crystal; symmetry; system; experiment; functional; remark; result
Sn9Si; R3m; +2% biaxial strain in the (0001) plane; -; DFT-PBEsol; -; calculated band gap 0.00 eV
Li3Y2ScS3Te3; P31m, no. 157; -; -; HLE16; -; calculated band gap 1.70 eV
Sr2ZnO2ClBr; I4mm, no. 107; -; -; DFT-PBEsol; -; bulk modulus 51 GPa
CsK3AuCl3; Pm-3m; +1.5% biaxial strain in the (111) plane; -; SCAN+rVV10; -; "energy relative to the unstrained cell 0.735 meV/atom; mean in-plane stress, positive in tension 0.264 GPa"
CsNaPdH2; I4mm, no. 107; +0.75% biaxial strain in the (001) plane; -; DFT-r2SCAN; without LO-TO splitting; top optical phonon 1758 cm-1
MoNi3; P6_3/mmc, no. 194; -; MoNi3 (Pmmn): volume 11.90 Å³/atom (diffraction); AM05; -; volume 11.4 Å³/atom
Ga2STe2; I41md; -; -; DFT-PBEsol; doubtful: the cell is unstable against strain in DFT; "elastic constant C11 66.01 GPa; elastic constant C12 13.93 GPa; elastic constant C13 5.93 GPa; elastic constant C33 34.44 GPa; elastic constant C44 12.35 GPa"
AgGeP; R3m; -; -; DFT-PBEsol; -; bulk modulus 66 GPa